Simulation summary

We ran DFT-HSE06 on C at the N position in PNO (#145) (16.7% C-doped) and found that its a-axis lattice constant is 4.797 Å, its unit cell dimension c is 5.257 Å, its ⟨dNN⟩ (dopant site, 2-fold coordination) is 1.674 Å and its atomic volume change ΔΩ/Ω0 is 1.977 %. We ran DFT-PBEsol on U2AsN2 (P-3m1) and found that its a-axis lattice constant is 3.776 Å, its unit cell dimension c is 6.643 Å, its ρ is 11.72 g/cm3, its average nearest-neighbor distance ⟨dNN⟩ is 2.371 Å and its minimum atomic pair distance r_min is 2.238 Å. When it is measured, a = 3.833, c = 6.737 Å (X-ray diffraction). When vanadium at the Mo position (site 1 of 2) in ordered Mg0.5Zn0.5MoO4 (#3) (1 of 4 replaced) is calculated with DFT-r2SCAN, the a-axis lattice constant is 4.641 Å, the unit-cell edge length b is 5.705 Å, the unit cell dimension c is 4.875 Å, the ⟨dNN⟩ (dopant site, 4-fold coordination) is 1.788 Å and the atomic volume change ΔΩ/Ω0 is -1.336 %. When Hg at the Cd position in wurtzite-stannite CdCu2GeS4 (#31) (12.5% Hg-doped) is calculated with DFT-HSE06, the a-axis lattice constant is 7.738 Å, the unit-cell edge length b is 6.592 Å, the unit cell dimension c is 6.325 Å, the ⟨dNN⟩ (dopant site, 4-fold coordination) is 2.563 Å and the atomic volume change ΔΩ/Ω0 is 0.086 %. We ran DFT-r2SCAN on Sb at the P position (site 2 of 3) in In6P5As (#115) (1 of 10 replaced) and found that its a-axis lattice constant is 4.240 Å, its unit cell dimension c is 17.96 Å, its ⟨dNN⟩ (dopant site, 4-fold coordination) is 2.758 Å and its atomic volume change ΔΩ/Ω0 is 2.689 %. We ran DFT-HSE06 on Au at the Si position in SiO2 (#182) (1 of 12 replaced) and found that its a-axis lattice constant is 5.058 Å, its unit cell dimension c is 8.752 Å, its ⟨dNN⟩ (dopant site, 4-fold coordination) is 1.997 Å and its atomic volume change ΔΩ/Ω0 is 1.472 %. When Ti at the vanadium position (site 1 of 2) in V2BaO6 (#21) (1 of 6 replaced) is calculated with DFT-HSE06, the a-axis lattice constant is 8.404 Å, the unit-cell edge length b is 12.92 Å, the unit cell dimension c is 8.053 Å, the ⟨dNN⟩ (dopant site, 4-fold coordination) is 1.810 Å and the atomic volume change ΔΩ/Ω0 is 1.829 %. We ran DFT-PBEsol on Fe at the Co position (site 1 of 4) in Pd2Co3 (#187) (5.56% Fe-doped) and found that its a-axis lattice constant is 2.613 Å, its unit cell dimension c is 20.84 Å, its ⟨dNN⟩ (dopant site, 12-fold coordination) is 2.567 Å and its atomic volume change ΔΩ/Ω0 is 0.273 %. We ran DFT-r2SCAN on Cu4Ni3 (#12) and found that its a-axis lattice constant is 12.31 Å, its unit-cell edge length b is 2.442 Å, its unit cell dimension c is 5.964 Å, its ρ is 9.090 g/cm3, its average nearest-neighbor distance ⟨dNN⟩ is 2.395 Å and its lattice angle β of the conventional cell is 118.8 degrees. We ran DFT-r2SCAN on P at the S position (next to 3 Cd and 1 Mn) in MnCd4S5 (#82) (1 of 15 replaced) and found that its a-axis lattice constant is 9.179 Å, its unit cell dimension c is 5.818 Å, its ⟨dNN⟩ (dopant site, 4-fold coordination) is 2.474 Å and its atomic volume change ΔΩ/Ω0 is -0.414 %. When InAl2BP4 (Pm) is calculated with DFT-r2SCAN, the a-axis lattice constant is 6.591 Å, the unit-cell edge length b is 3.767 Å and the unit cell dimension c is 6.657 Å. When PdRu3Sc4 (#123) is calculated with DFT-r2SCAN, the a-axis lattice constant is 4.538 Å and the unit cell dimension c is 6.433 Å. We ran DFT-r2SCAN on Mn2RuZnN (P4/mmm) and found that its a-axis lattice constant is 3.892 Å and its unit cell dimension c is 4.046 Å. We ran DFT-r2SCAN on Nb3Ti2Ge3 (#193) and found that its a-axis lattice constant is 7.621 Å and its unit cell dimension c is 5.175 Å. When Au2Mg5Ba (#71) is calculated with DFT-r2SCAN, the a-axis lattice constant is 4.391 Å, the unit-cell edge length b is 8.234 Å, the unit cell dimension c is 10.90 Å, the ρ is 5.500 g/cm3, the average nearest-neighbor distance ⟨dNN⟩ is 2.836 Å and the minimum atomic pair distance r_min is 2.689 Å. When AuNi2Hf2 (#127) is calculated with DFT-r2SCAN, the a-axis lattice constant is 6.943 Å, the unit cell dimension c is 3.265 Å, the ρ is 14.16 g/cm3, the average nearest-neighbor distance ⟨dNN⟩ is 2.560 Å and the average distance from Hf to its 6 nearest neighbors is 2.626 Å. We ran DFT-HSE06 on Be2SeTe (P-4m2) and found that its a-axis lattice constant is 3.817 Å and its unit cell dimension c is 5.386 Å. When RuLaAsO (#129) is calculated with DFT-r2SCAN, the a-axis lattice constant is 4.124 Å and the unit cell dimension c is 8.570 Å. When it is measured, a = 4.12, c = 8.491 Å (ZrCuSiAs type, tetragonal, 300 K, powder XRD). We ran r2SCAN+rVV10 on Ag at the Pb position in ZnPbSe2 (#186) (1 of 8 replaced) and found that its a-axis lattice constant is 4.033 Å, its unit cell dimension c is 15.22 Å, its ⟨dNN⟩ (dopant site, 3-fold coordination) is 2.515 Å and its atomic volume change ΔΩ/Ω0 is -0.616 %. We ran DFT-r2SCAN on Hf at the Sc position (16-fold site) in Pt7Sc3Si4 (#2) (1 of 6 replaced) and found that its a-axis lattice constant is 3.917 Å, its unit-cell edge length b is 7.752 Å, its unit cell dimension c is 8.160 Å, its ⟨dNN⟩ (dopant site, 16-fold coordination) is 3.132 Å and its atomic volume change ΔΩ/Ω0 is -0.253 %. When Al at the Si position in IrHf2Si2 (#12) (1 of 12 replaced) is calculated with DFT-r2SCAN, the a-axis lattice constant is 8.816 Å, the unit-cell edge length b is 8.841 Å, the unit cell dimension c is 4.171 Å, the ⟨dNN⟩ (dopant site, 9-fold coordination) is 2.693 Å and the atomic volume change ΔΩ/Ω0 is 0.664 %. We ran DFT-r2SCAN on Se at the Po position in Cd2SPo (#122) (1 of 8 replaced) and found that its a-axis lattice constant is 6.310 Å, its unit cell dimension c is 12.35 Å, its ⟨dNN⟩ (dopant site, 4-fold coordination) is 2.705 Å and its atomic volume change ΔΩ/Ω0 is -1.780 %. When Nb at the Ta position in PdTa2Se6 (#12) (1 of 6 replaced) is calculated with r2SCAN+D3(BJ), the a-axis lattice constant is 12.55 Å, the unit-cell edge length b is 3.382 Å, the unit cell dimension c is 10.47 Å, the ⟨dNN⟩ (dopant site, 7-fold coordination) is 2.636 Å and the atomic volume change ΔΩ/Ω0 is -0.151 %. We ran DFT-r2SCAN on Bi at the Zn position (site 4 of 5) in 15R-ZnS (1 of 15 replaced) and found that its a-axis lattice constant is 3.855 Å, its unit cell dimension c is 47.42 Å, its ⟨dNN⟩ (dopant site, 4-fold coordination) is 2.778 Å and its atomic volume change ΔΩ/Ω0 is 3.703 %. When Fe at the Si position (site 3 of 3) in δ-SrSiO3 (1 of 6 replaced) is calculated with DFT-HSE06, the a-axis lattice constant is 6.937 Å, the unit-cell edge length b is 6.983 Å, the unit cell dimension c is 9.861 Å, the ⟨dNN⟩ (dopant site, 4-fold coordination) is 1.775 Å and the atomic volume change ΔΩ/Ω0 is 0.810 %. We ran DFT-r2SCAN on RhTaBaO6 (#149) and found that its a-axis lattice constant is 5.275 Å, its unit cell dimension c is 5.747 Å, its ρ is 6.202 g/cm3, its average nearest-neighbor distance ⟨dNN⟩ is 2.045 Å and its minimum atomic pair distance r_min is 1.959 Å. We ran DFT-PBEsol on Li substituting for Al in NiAl2O4 (I41/amd) (1 in 8) and found that its a-axis lattice constant is 5.696 Å, its unit cell dimension c is 8.042 Å, its ⟨dNN⟩ (dopant site, 6-fold coordination) is 2.036 Å and its atomic volume change ΔΩ/Ω0 is -0.685 %. We ran DFT-HSE06 on InSc3S6 (#146) and found that its a-axis lattice constant is 6.493 Å and its unit cell dimension c is 17.56 Å. We ran DFT-r2SCAN on MoCoPt14 (P4/mmm) and found that its a-axis lattice constant is 5.516 Å and its unit cell dimension c is 7.931 Å. We ran DFT-r2SCAN on IrCs2F6 (#225) and found that its a-axis lattice constant is 9.029 Å. We ran DFT-PBEsol on Fe at the Cu position in CuIr2Nb (#139) (12.5% Fe-doped) and found that its a-axis lattice constant is 3.931 Å, its unit cell dimension c is 7.366 Å, its ⟨dNN⟩ (dopant site, 12-fold coordination) is 2.713 Å and its atomic volume change ΔΩ/Ω0 is -0.034 %. We ran r2SCAN+rVV10 on Pd substituting for In (3-fold site) in In3Se4 (R-3m) (1 in 12) and found that its a-axis lattice constant is 3.974 Å, its unit cell dimension c is 37.88 Å, its ⟨dNN⟩ (dopant site, 3-fold coordination) is 2.580 Å and its atomic volume change ΔΩ/Ω0 is -2.114 %.